Relaxed structures from a DFT study of interstitial W in MoO3 (Pnma)

They can include metastable forms and reference structures, such as a clean host or a free molecule. Learned potentials proposed many of the starting structures, and made any amorphous part.

A periodic cell (Mo32O96W, charge +1, net moment 3 μB), relaxed in DD-RSH-CAM with forces of up to 0.26 eV/Å left:
129
Lattice="0 7.3568 -7.8071 0 -7.3568 -7.8071 -13.7642 0 0" pbc="T T T"
O -5.974 -1.016 -13.678
O -1.239 -0.931 -13.723
O -7.662 0.926 -13.65
O -9.875 -0.864 -13.565
Mo -5.309 0.766 -13.563
O -3.695 0.831 -13.622
O -12.629 0.936 -13.586
Mo -8.259 -0.922 -13.358
Mo -1.407 -0.923 -12.033
Mo -1.425 2.76 -12.023
O -5.687 -2.766 -11.81
O -3.028 -0.931 -11.818
O -3.041 2.755 -11.779
O -0.907 -2.764 -11.718
O -12.919 -0.921 -11.688
O -8.077 -0.914 -11.654
O -5.618 0.811 -11.692
O -0.917 0.92 -11.726
O -12.936 2.761 -11.688
O -8.111 2.754 -11.674
O -10.799 -2.793 -11.564
O -10.794 0.941 -11.597
Mo -12.423 -2.758 -11.369
Mo -12.413 0.925 -11.384
Mo -5.416 -2.62 -10.139
O -3.793 -2.647 -9.998
Mo -8.282 -4.596 -9.899
Mo -5.409 0.974 -9.917
Mo -5.333 4.577 -9.875
O -5.856 -4.591 -9.794
O -1.343 -4.595 -9.763
O -7.699 -2.774 -9.761
O -5.963 -0.899 -9.764
O -1.241 -0.923 -9.816
O -7.811 0.924 -9.757
O -3.789 0.977 -9.826
O -5.967 2.722 -9.831
O -1.216 2.759 -9.83
O -7.779 4.588 -9.755
O -3.717 4.577 -9.819
O -12.625 -2.761 -9.681
O -12.594 0.917 -9.693
O -9.931 2.777 -9.68
O -12.597 4.606 -9.693
O -9.864 -4.602 -9.554
O -9.899 -0.973 -9.639
Mo -8.28 -0.918 -9.466
Mo -8.315 2.766 -9.529
Mo -1.551 -4.595 -8.092
Mo -1.436 -0.913 -8.129
Mo -1.4 2.761 -8.14
Mo -1.439 6.438 -8.128
O -5.428 -6.375 -7.89
O -3.219 -4.593 -7.906
O -5.482 -2.797 -7.92
O -3.058 -0.868 -7.927
O -5.687 0.942 -7.927
O -3.02 2.756 -7.928
O -5.668 4.554 -7.899
O -3.059 6.404 -7.91
O -1.006 -6.415 -7.804
O -13.01 -4.596 -7.794
O -7.652 -4.598 -7.806
W -5.808 -4.59 -7.78
O -1.006 -2.775 -7.805
O -8.067 -0.95 -7.776
O -12.955 -0.935 -7.779
O -0.9 0.923 -7.826
O -12.91 2.761 -7.779
O -8.13 2.757 -7.791
O -0.905 4.599 -7.826
O -12.961 6.457 -7.779
O -8.036 6.459 -7.782
O -10.84 -6.406 -7.681
O -10.838 -2.792 -7.676
O -10.805 0.881 -7.7
O -10.808 4.642 -7.7
Mo -12.456 -6.418 -7.473
Mo -12.455 -2.774 -7.472
Mo -12.424 0.909 -7.474
Mo -12.426 4.613 -7.474
Mo -5.491 0.942 -6.184
Mo -5.495 4.54 -6.169
O -3.874 0.983 -6.003
O -3.878 4.521 -5.973
O -9.824 -4.604 -5.874
O -1.3 -4.597 -5.916
O -3.694 -2.686 -5.855
O -1.236 -0.905 -5.921
O -5.945 -0.835 -5.887
O -7.806 0.875 -5.865
O -6.066 2.748 -5.905
O -1.232 2.761 -5.93
O -7.803 4.625 -5.856
O -5.847 -4.623 -5.793
O -12.631 -2.771 -5.779
O -7.662 -2.781 -5.844
O -12.587 0.918 -5.782
Mo -8.403 2.75 -5.82
O -10.018 2.751 -5.828
O -12.589 4.604 -5.782
Mo -5.308 -2.642 -5.718
O -9.881 -0.988 -5.737
Mo -8.226 -4.605 -5.577
Mo -8.262 -0.933 -5.556
Mo -1.413 -0.914 -4.231
Mo -1.413 2.76 -4.246
O -3.034 -0.903 -4.027
O -5.679 0.952 -4.048
O -3.033 2.762 -4.031
O -0.92 -2.755 -3.919
O -5.582 -2.69 -3.919
O -12.922 -0.915 -3.881
O -8.057 -0.934 -3.855
O -0.911 0.928 -3.913
O -12.948 2.76 -3.867
O -10.797 -2.777 -3.789
O -10.801 0.952 -3.753
O -8.198 2.754 -3.846
Mo -12.416 -2.76 -3.576
Mo -12.424 0.921 -3.561
Mo -5.416 0.803 -2.372
O -3.793 0.831 -2.214
O -5.945 -0.902 -2.01
O -1.254 -0.909 -2.009
O -7.679 0.942 -1.954
O -12.629 0.924 -1.874
O -9.866 -0.869 -1.838
Mo -8.247 -0.922 -1.666

A periodic cell (Mo32O96W, charge +4, net moment 2 μB), relaxed in DD-RSH-CAM with forces of up to 0.19 eV/Å left:
129
Lattice="0 7.3568 -7.8071 0 -7.3568 -7.8071 -13.7642 0 0" pbc="T T T"
Mo -5.41 0.869 -13.989
O -3.796 0.923 -13.789
O -5.936 -0.923 -13.67
O -1.252 -0.932 -13.746
O -12.613 0.901 -13.631
O -7.666 0.963 -13.605
O -9.831 -0.844 -13.543
Mo -8.219 -0.942 -13.318
Mo -1.423 -0.936 -12.052
Mo -1.416 2.751 -12.048
O -3.038 -0.919 -11.835
O -5.626 0.945 -11.778
O -3.03 2.759 -11.841
O -5.614 -2.762 -11.74
O -0.914 -2.762 -11.717
O -12.932 -0.91 -11.661
O -0.894 0.917 -11.747
O -12.943 2.752 -11.68
O -10.791 -2.757 -11.572
O -8.045 -0.911 -11.619
O -10.838 0.945 -11.598
O -8.034 2.764 -11.605
Mo -12.411 -2.756 -11.379
Mo -12.446 0.918 -11.31
Mo -5.383 -2.697 -10.059
Mo -5.421 0.943 -10.085
Mo -5.419 4.578 -10.082
Mo -7.993 -4.597 -10.001
O -3.766 -2.743 -9.884
O -3.805 0.955 -9.905
O -3.804 4.562 -9.899
O -6 -4.598 -9.768
O -1.265 -4.591 -9.758
O -7.69 -2.781 -9.754
O -5.924 -0.9 -9.766
O -1.279 -0.905 -9.789
O -1.244 2.744 -9.832
O -5.985 2.76 -9.772
O -9.771 -4.568 -9.658
O -12.59 -2.743 -9.674
O -7.751 0.932 -9.726
O -9.869 2.765 -9.692
O -7.749 4.588 -9.725
O -9.851 -0.951 -9.593
O -12.573 0.925 -9.618
O -12.557 4.56 -9.617
Mo -8.261 2.761 -9.475
Mo -8.23 -0.898 -9.437
Mo -1.513 -4.598 -8.092
Mo -1.522 -0.84 -8.114
Mo -1.472 2.745 -8.145
Mo -1.489 6.336 -8.131
O -3.09 2.733 -7.972
O -5.607 -6.432 -7.873
O -3.132 -4.589 -7.946
O -5.605 -2.76 -7.872
O -3.14 -0.863 -7.949
O -5.638 0.939 -7.869
O -5.637 4.582 -7.87
O -3.108 6.384 -7.94
O -0.94 -6.467 -7.809
W -9.99 -4.604 -7.766
O -8.199 -4.624 -7.792
O -12.97 -4.528 -7.796
O -0.91 -2.72 -7.795
O -8.014 -0.967 -7.751
O -12.866 -0.927 -7.803
O -0.928 0.921 -7.802
O -0.969 4.554 -7.805
O -12.966 6.366 -7.798
O -10.766 -6.172 -7.731
O -10.818 -3.004 -7.729
O -12.906 2.766 -7.747
O -8.115 2.76 -7.745
O -8.018 6.489 -7.75
O -10.759 0.965 -7.622
O -10.759 4.602 -7.603
Mo -12.747 -6.467 -7.473
Mo -12.693 -2.699 -7.505
Mo -12.38 0.984 -7.446
Mo -12.381 4.601 -7.429
Mo -5.411 -2.705 -6.181
Mo -5.446 0.949 -6.179
Mo -5.444 4.572 -6.18
O -1.243 -4.6 -5.954
O -3.795 -2.758 -5.98
O -3.831 0.96 -5.977
O -3.829 4.553 -5.98
O -9.731 -4.569 -5.862
O -6.007 -4.597 -5.883
O -5.936 -0.913 -5.861
O -1.238 -0.915 -5.945
O -1.265 2.744 -5.935
Mo -8.341 2.76 -5.852
O -6.001 2.761 -5.862
O -7.656 -2.796 -5.806
O -12.625 -2.715 -5.85
O -12.598 0.896 -5.765
O -7.753 0.884 -5.837
O -7.755 4.636 -5.839
O -9.827 -0.993 -5.748
O -9.949 2.758 -5.712
O -12.603 4.603 -5.738
Mo -7.979 -4.596 -5.459
Mo -8.216 -0.897 -5.513
Mo -1.417 -0.91 -4.243
Mo -1.416 2.757 -4.247
O -5.624 -2.78 -3.969
O -3.032 -0.925 -4.038
O -3.028 2.756 -4.003
O -0.885 -2.765 -3.944
O -5.614 0.925 -3.93
O -0.908 0.913 -3.904
O -12.925 2.751 -3.852
O -8.033 2.762 -3.877
O -10.849 -2.787 -3.811
O -12.934 -0.93 -3.833
O -8.049 -0.93 -3.813
O -10.803 0.917 -3.751
Mo -12.452 -2.768 -3.494
Mo -12.422 0.913 -3.538
Mo -5.38 0.86 -2.249
O -3.763 0.902 -2.077
O -1.276 -0.958 -2.005
O -5.924 -0.936 -1.957
O -7.703 0.944 -1.957
O -9.854 -0.895 -1.789
O -12.587 0.925 -1.835
Mo -8.234 -0.941 -1.629

A periodic cell (Mo32O96W, charge +2), relaxed in DD-RSH-CAM with forces of up to 0.21 eV/Å left:
129
Lattice="0 7.3568 -7.8071 0 -7.3568 -7.8071 -13.7642 0 0" pbc="T T T"
O -3.988 1.329 -13.952
O -1.173 -0.916 -13.746
O -7.589 0.918 -13.677
O -5.931 -1.035 -13.62
O -9.897 -0.859 -13.572
O -12.585 0.933 -13.606
Mo -5.574 0.775 -13.464
Mo -8.283 -0.962 -13.399
Mo -1.405 -0.907 -12.065
Mo -1.406 2.761 -12.039
O -3.037 -0.843 -11.932
O -3.013 2.733 -11.762
O -5.612 -2.896 -11.74
O -0.911 -2.753 -11.739
O -12.907 -0.918 -11.691
O -8.061 -0.944 -11.713
O -5.572 0.881 -11.694
O -0.885 0.921 -11.747
O -8.064 2.727 -11.704
O -12.908 2.758 -11.705
O -10.78 -2.765 -11.582
O -10.774 0.909 -11.594
Mo -12.4 -2.748 -11.383
Mo -12.392 0.921 -11.382
Mo -5.395 -2.734 -10.047
O -3.777 -2.618 -9.882
O -3.811 4.577 -9.867
O -1.22 -4.626 -9.785
O -7.671 -2.837 -9.752
O -1.268 -0.915 -9.834
O -7.765 0.878 -9.757
O -3.792 0.925 -9.782
O -5.949 2.727 -9.766
O -1.175 2.762 -9.848
Mo -5.426 4.533 -9.797
O -7.808 4.572 -9.752
O -12.596 -2.77 -9.689
O -9.843 -1.01 -9.678
O -5.964 -0.986 -9.749
O -12.574 0.921 -9.691
Mo -5.409 0.919 -9.727
O -9.922 2.714 -9.681
O -12.554 4.595 -9.691
O -9.914 -4.591 -9.597
O -5.628 -4.656 -9.521
Mo -8.296 -4.629 -9.475
Mo -8.23 -0.961 -9.455
Mo -8.309 2.723 -9.472
Mo -1.387 2.769 -8.165
Mo -1.363 -4.587 -8.129
Mo -1.417 -0.887 -8.141
Mo -1.4 6.427 -8.139
O -5.7 -6.477 -8.038
O -3.153 -4.634 -8.018
O -3.011 2.777 -7.983
O -3.03 -0.893 -7.892
O -5.652 0.9 -7.882
O -5.623 4.601 -7.893
O -3.017 6.432 -7.891
O -0.93 -6.411 -7.82
O -13.032 -4.591 -7.799
O -8.02 -4.647 -7.772
O -0.962 -2.787 -7.837
O -8.081 -0.959 -7.758
O -12.915 -0.931 -7.805
O -0.893 0.926 -7.841
O -8.136 2.733 -7.779
O -12.886 2.76 -7.787
O -0.882 4.603 -7.843
O -12.902 6.448 -7.801
O -8.049 6.46 -7.787
O -10.799 -6.381 -7.702
O -5.526 -3.075 -7.695
O -10.79 -2.806 -7.678
O -10.76 0.901 -7.701
O -10.756 4.604 -7.677
Mo -12.414 -6.444 -7.487
W -4.976 -4.895 -7.523
Mo -12.408 -2.746 -7.489
Mo -12.378 0.921 -7.491
Mo -12.377 4.596 -7.483
Mo -5.431 0.965 -6.052
Mo -5.42 4.528 -6.112
O -3.814 0.988 -5.978
O -6.025 2.772 -5.983
O -1.246 2.767 -5.97
O -3.804 4.496 -5.975
O -1.318 -4.592 -5.94
O -5.951 -4.507 -5.854
O -5.968 -0.876 -5.902
O -1.185 -0.925 -5.949
O -7.824 0.924 -5.878
O -7.814 4.584 -5.891
O -9.883 -4.649 -5.771
O -12.6 -2.767 -5.802
O -7.808 -2.735 -5.841
O -3.785 -2.66 -5.755
O -9.977 -0.902 -5.751
O -12.558 0.915 -5.8
O -12.572 4.607 -5.794
Mo -5.416 -2.599 -5.661
O -9.944 2.755 -5.713
Mo -8.271 -4.553 -5.585
Mo -8.36 -0.892 -5.578
Mo -8.325 2.747 -5.558
Mo -1.369 -0.917 -4.259
Mo -1.365 2.762 -4.284
O -2.988 -0.89 -4.057
O -5.69 0.997 -4.051
O -0.864 0.927 -3.952
O -2.973 2.737 -3.977
O -0.89 -2.758 -3.932
O -5.701 -2.74 -3.914
O -12.892 -0.92 -3.881
O -8.136 -0.91 -3.887
O -12.93 2.768 -3.893
O -8.079 2.763 -3.861
O -10.77 -2.775 -3.803
O -10.775 0.943 -3.762
Mo -12.387 -2.767 -3.576
Mo -12.397 0.921 -3.575
Mo -5.444 0.763 -2.33
O -3.824 0.688 -2.174
O -6.018 -0.965 -2.091
O -1.237 -0.906 -2.02
O -7.74 0.935 -2.013
O -12.603 0.94 -1.885
O -9.9 -0.903 -1.83
Mo -8.28 -0.942 -1.674

A periodic cell (Mo32O96W, charge +2), relaxed in DD-RSH-CAM with forces of up to 0.23 eV/Å left:
129
Lattice="0 7.3568 -7.8071 0 -7.3568 -7.8071 -13.7642 0 0" pbc="T T T"
O -4.095 1.391 -13.947
O -1.162 -0.948 -13.735
O -5.951 -1.066 -13.59
O -9.925 -0.867 -13.57
O -12.563 0.915 -13.611
O -7.596 0.893 -13.631
Mo -8.314 -0.991 -13.388
Mo -5.616 0.749 -13.396
Mo -1.409 -0.908 -12.059
Mo -1.404 2.758 -12.062
O -3.044 -0.822 -11.952
O -5.654 -2.873 -11.763
O -0.879 0.927 -11.77
O -3.011 2.733 -11.776
O -0.91 -2.755 -11.732
O -8.094 -0.974 -11.701
O -12.899 -0.918 -11.689
O -8.063 2.742 -11.727
O -12.908 2.758 -11.722
O -10.78 -2.773 -11.588
O -5.612 0.837 -11.629
O -10.769 0.916 -11.592
Mo -12.4 -2.749 -11.382
Mo -12.388 0.923 -11.383
Mo -5.412 -2.682 -10.088
O -3.795 -2.557 -9.943
O -1.27 -0.892 -9.854
O -1.18 2.758 -9.857
O -3.788 4.586 -9.877
O -1.215 -4.608 -9.793
O -7.804 0.874 -9.753
O -3.797 0.944 -9.762
O -5.996 2.711 -9.773
Mo -5.4 4.54 -9.8
O -12.584 -2.766 -9.688
O -7.687 -2.837 -9.748
O -9.878 -1.011 -9.673
O -5.996 -0.962 -9.737
O -12.566 0.934 -9.694
Mo -5.415 0.932 -9.674
O -9.911 2.746 -9.696
O -12.546 4.581 -9.694
O -7.788 4.587 -9.739
O -9.944 -4.594 -9.596
O -5.584 -4.618 -9.56
Mo -8.328 -4.623 -9.481
Mo -8.267 -0.954 -9.453
Mo -8.3 2.731 -9.466
Mo -1.412 -0.895 -8.154
Mo -1.38 2.762 -8.171
O -3.21 -4.586 -8.074
Mo -1.181 -4.596 -8.139
Mo -1.4 6.417 -8.143
O -5.672 -6.357 -7.991
O -3.005 2.779 -7.977
O -3.026 -0.902 -7.895
O -5.66 0.903 -7.89
O -5.617 4.581 -7.868
O -3.018 6.423 -7.883
O -0.874 -6.5 -7.81
O -8.043 -4.652 -7.78
O -12.986 -4.594 -7.795
O -5.515 -3.036 -7.784
O -0.882 -2.692 -7.823
O -8.108 -0.962 -7.754
O -12.871 -0.894 -7.809
O -0.873 0.931 -7.836
O -8.142 2.728 -7.773
O -12.881 2.758 -7.797
O -0.863 4.589 -7.838
O -12.861 6.412 -7.806
O -8.049 6.474 -7.77
O -10.78 -6.42 -7.714
O -10.777 -2.774 -7.684
O -10.744 0.923 -7.698
O -10.738 4.578 -7.671
W -4.886 -4.763 -7.644
Mo -12.398 -6.491 -7.49
Mo -12.398 -2.702 -7.488
Mo -12.363 0.938 -7.48
Mo -12.36 4.577 -7.476
Mo -5.426 4.508 -6.12
O -1.335 -4.595 -5.969
O -5.967 -4.547 -5.96
Mo -5.39 0.953 -5.997
O -3.777 0.976 -5.955
O -1.246 2.764 -5.96
O -7.791 -2.746 -5.862
O -5.978 -0.911 -5.915
O -1.187 -0.896 -5.932
O -7.822 0.912 -5.866
O -6.045 2.775 -5.927
O -3.813 4.48 -5.949
O -7.848 4.569 -5.896
O -9.897 -4.654 -5.78
O -12.587 -2.749 -5.804
O -3.849 -2.738 -5.806
O -12.545 0.93 -5.789
O -12.562 4.587 -5.787
Mo -5.478 -2.624 -5.652
O -9.979 -0.91 -5.728
O -9.95 2.726 -5.711
Mo -8.284 -4.565 -5.605
Mo -8.361 -0.894 -5.575
Mo -8.333 2.729 -5.551
Mo -1.371 2.762 -4.275
Mo -1.381 -0.918 -4.249
O -3.008 -0.924 -4.068
O -0.887 -2.768 -3.955
O -5.689 0.97 -4.01
O -2.982 2.739 -3.972
O -5.726 -2.77 -3.937
O -12.897 -0.921 -3.878
O -8.111 -0.924 -3.887
O -0.874 0.926 -3.935
O -12.935 2.765 -3.879
O -10.771 -2.774 -3.809
O -10.779 0.937 -3.756
O -8.095 2.757 -3.849
Mo -12.389 -2.769 -3.577
Mo -12.402 0.917 -3.57
Mo -5.442 0.771 -2.302
O -3.822 0.687 -2.167
O -6.008 -0.941 -2.029
O -1.244 -0.937 -2.03
O -7.728 0.946 -2.004
O -12.6 0.932 -1.88
O -9.888 -0.907 -1.829
Mo -8.271 -0.936 -1.66

A periodic cell (Mo32O96W), relaxed in HSE06 with forces of up to 0.18 eV/Å left:
129
Lattice="0 7.3568 -7.8071 0 -7.3568 -7.8071 -13.7642 0 0" pbc="T T T"
O -5.917 -0.967 -13.744
O -1.24 -0.928 -13.727
Mo -5.281 0.884 -13.68
O -12.608 0.933 -13.591
O -7.745 0.939 -13.606
O -3.647 0.927 -13.634
O -9.932 -0.908 -13.526
Mo -8.287 -0.918 -13.385
Mo -1.435 -0.922 -12.019
Mo -1.434 2.759 -12.002
O -5.656 -2.771 -11.8
O -3.074 -0.914 -11.831
O -3.066 2.759 -11.755
O -0.936 -2.764 -11.706
O -12.893 -0.924 -11.705
O -8.058 -0.938 -11.65
O -5.609 0.845 -11.728
O -0.924 0.917 -11.711
O -12.907 2.759 -11.702
O -10.745 -2.797 -11.561
O -10.74 0.936 -11.597
O -8.242 2.759 -11.619
Mo -12.384 -2.762 -11.394
Mo -12.376 0.919 -11.401
Mo -5.377 -2.644 -10.113
Mo -8.256 -4.598 -9.955
O -3.73 -2.67 -9.986
Mo -5.423 0.954 -9.978
Mo -5.423 4.564 -9.978
O -1.338 -4.598 -9.776
O -5.911 -0.901 -9.758
O -1.252 -0.922 -9.818
O -3.783 0.965 -9.845
O -5.987 2.759 -9.832
O -1.205 2.759 -9.824
O -3.783 4.553 -9.846
O -5.81 -4.598 -9.695
O -12.614 -2.765 -9.686
O -7.657 -2.788 -9.748
O -9.932 -0.962 -9.652
O -12.578 0.91 -9.692
O -7.79 0.881 -9.715
O -12.578 4.607 -9.692
O -7.79 4.637 -9.715
O -9.857 -4.598 -9.582
O -10.059 2.759 -9.615
Mo -8.42 2.759 -9.616
Mo -8.29 -0.92 -9.483
Mo -1.563 -4.598 -8.084
Mo -1.459 -0.915 -8.111
Mo -1.428 2.759 -8.118
Mo -1.459 6.433 -8.111
O -5.453 -6.423 -7.923
O -3.248 -4.598 -7.917
O -5.453 -2.773 -7.923
O -3.098 -0.887 -7.919
O -5.66 0.974 -7.93
O -3.067 2.759 -7.943
O -5.66 4.543 -7.93
O -3.099 6.404 -7.919
O -1.019 -6.417 -7.796
O -12.979 -4.598 -7.811
O -1.019 -2.779 -7.796
O -8.089 -0.989 -7.755
O -12.934 -0.936 -7.795
O -0.923 0.92 -7.809
O -12.875 2.759 -7.794
O -8.151 2.759 -7.77
O -0.923 4.598 -7.809
O -12.934 6.453 -7.795
O -8.089 6.506 -7.755
O -10.779 -6.42 -7.687
O -7.641 -4.598 -7.716
O -10.779 -2.776 -7.688
O -10.75 0.862 -7.687
O -10.75 4.655 -7.687
W -5.821 -4.598 -7.636
Mo -12.413 -6.423 -7.497
Mo -12.413 -2.773 -7.497
Mo -12.384 0.907 -7.492
Mo -12.384 4.61 -7.492
Mo -5.481 0.932 -6.191
Mo -5.481 4.586 -6.191
O -3.841 0.964 -5.989
O -3.841 4.554 -5.989
O -9.944 -4.598 -5.875
O -1.302 -4.598 -5.915
Mo -5.281 -2.724 -5.873
O -5.917 -0.872 -5.937
O -1.24 -0.911 -5.92
O -7.775 0.879 -5.872
Mo -8.372 2.759 -5.932
O -6.023 2.759 -5.884
O -1.241 2.759 -5.93
O -7.775 4.639 -5.872
O -12.608 -2.772 -5.784
O -7.745 -2.778 -5.798
O -3.647 -2.766 -5.826
O -12.58 0.916 -5.781
O -10.011 2.759 -5.818
O -12.58 4.602 -5.781
O -9.932 -0.931 -5.719
Mo -8.324 -4.598 -5.565
O -6.03 -4.598 -5.631
Mo -8.287 -0.921 -5.578
Mo -1.435 -0.917 -4.212
Mo -1.445 2.759 -4.226
O -3.074 -0.925 -4.024
O -5.656 0.932 -3.992
O -3.083 2.759 -4.034
O -0.924 -2.756 -3.904
O -5.609 -2.684 -3.921
O -12.893 -0.915 -3.898
O -0.936 0.925 -3.898
O -12.926 2.759 -3.889
O -8.163 2.759 -3.892
O -10.74 -2.776 -3.79
O -8.058 -0.901 -3.843
O -10.745 0.958 -3.754
Mo -12.376 -2.758 -3.594
Mo -12.384 0.923 -3.587
Mo -5.377 0.805 -2.306
O -3.73 0.831 -2.179
O -5.911 -0.938 -1.951
O -1.252 -0.918 -2.011
O -12.614 0.925 -1.879
O -7.656 0.949 -1.941
O -9.932 -0.877 -1.845
Mo -8.29 -0.919 -1.676

A periodic cell (Mo32O96W, charge +4), relaxed in HSE06 with forces of up to 0.15 eV/Å left:
129
Lattice="0 7.3568 -7.8071 0 -7.3568 -7.8071 -13.7642 0 0" pbc="T T T"
Mo -5.482 0.915 -13.981
O -6.034 -0.932 -13.675
O -3.858 0.786 -13.693
O -7.8 0.92 -13.683
O -9.946 -0.958 -13.582
O -1.354 -0.82 -13.612
O -12.567 0.899 -13.649
Mo -8.316 -0.888 -13.367
O -5.527 -2.754 -11.805
O -5.705 0.913 -11.799
O -0.913 -2.764 -11.727
O -12.896 -0.93 -11.711
O -8.123 -0.927 -11.662
O -12.857 2.757 -11.714
O -3.112 2.782 -11.73
O -10.718 -2.782 -11.628
O -3.068 -0.955 -11.626
O -10.675 0.892 -11.62
O -0.959 0.915 -11.587
Mo -1.48 2.737 -11.592
O -8.086 2.756 -11.647
Mo -12.354 -2.792 -11.453
Mo -1.429 -0.896 -11.493
Mo -12.31 0.917 -11.45
Mo -5.439 -2.739 -10.076
Mo -5.466 0.918 -10.103
Mo -5.501 4.575 -10.132
O -1.277 -4.832 -9.914
O -3.827 0.941 -9.919
O -5.932 -4.643 -9.794
O -7.746 -2.771 -9.794
O -3.822 -2.805 -9.769
O -5.949 -0.929 -9.784
O -5.98 2.766 -9.786
O -1.281 2.799 -9.758
O -7.726 4.604 -9.774
O -9.915 -4.609 -9.686
O -12.564 -2.803 -9.736
O -1.214 -0.975 -9.713
O -12.529 0.924 -9.735
O -7.77 0.911 -9.75
O -9.923 2.76 -9.653
O -12.578 4.602 -9.716
O -3.891 4.639 -9.728
O -9.939 -0.932 -9.617
Mo -8.288 -4.581 -9.464
Mo -8.303 -0.929 -9.455
Mo -8.292 2.742 -9.459
O -2.908 6.945 -8.101
O -0.74 -6.437 -8.031
O -2.796 -5.097 -8.008
O -5.558 -6.461 -7.898
O -5.744 -2.798 -7.921
O -3.16 -0.872 -7.869
Mo -1.524 -0.905 -7.873
O -5.616 0.922 -7.904
O -0.972 0.894 -7.898
Mo -1.489 2.671 -7.939
O -12.579 6.402 -7.852
O -12.971 -4.576 -7.802
O -8.11 -4.599 -7.755
O -1.013 -2.778 -7.752
O -12.837 -0.916 -7.842
O -3.132 2.694 -7.829
O -12.962 2.776 -7.841
O -5.733 4.601 -7.837
O -1.209 4.674 -7.759
O -8.066 6.423 -7.755
O -10.671 -6.3 -7.706
O -10.656 -2.782 -7.713
O -8.073 -0.936 -7.749
O -10.705 0.986 -7.688
O -8.081 2.772 -7.74
Mo -12.299 -6.507 -7.551
Mo -12.291 -2.72 -7.552
Mo -12.342 0.944 -7.557
O -10.621 4.433 -7.642
Mo -1.234 -4.557 -7.516
Mo -12.256 4.582 -7.547
Mo -2.351 5.773 -6.967
O -3.79 -2.929 -6.17
Mo -5.437 -2.816 -6.236
Mo -5.467 0.849 -6.209
Mo -5.639 4.591 -6.163
O -3.763 4.949 -6.155
O -5.974 -4.624 -5.884
O -7.767 -2.768 -5.853
O -5.921 -0.959 -5.899
O -1.196 -0.863 -5.944
O -7.715 0.915 -5.878
O -3.844 0.89 -5.908
O -1.221 2.692 -5.919
O -5.854 2.802 -5.875
O -7.666 4.581 -5.852
O -1.233 -4.672 -5.797
O -12.526 -2.747 -5.845
O -12.592 0.923 -5.844
O -12.584 4.591 -5.848
O -9.965 -4.565 -5.695
O -9.927 -0.923 -5.749
O -9.941 2.724 -5.687
Mo -8.294 -0.947 -5.566
Mo -8.307 2.714 -5.567
Mo -8.33 -4.588 -5.544
O -3.158 -1.208 -4.166
Mo -1.522 -1.052 -4.216
Mo -1.507 2.851 -4.188
O -3.144 3.022 -4.128
O -5.547 -2.776 -4.028
O -0.903 -2.779 -3.96
O -12.902 -0.887 -3.95
O -5.709 0.918 -3.975
O -12.901 2.709 -3.959
O -8.079 -0.911 -3.854
O -8.037 2.741 -3.869
O -10.712 -2.719 -3.777
O -10.62 0.895 -3.825
O -1.368 0.898 -3.754
Mo -12.257 0.907 -3.677
Mo -12.349 -2.745 -3.622
Mo -5.551 0.918 -2.299
O -3.741 0.899 -2.25
O -1.297 -0.809 -2.173
O -5.955 -0.893 -1.992
O -12.492 0.927 -1.968
O -7.665 0.917 -1.958
O -9.924 -0.906 -1.811
Mo -8.289 -0.93 -1.654
W -1.893 0.812 -1.718
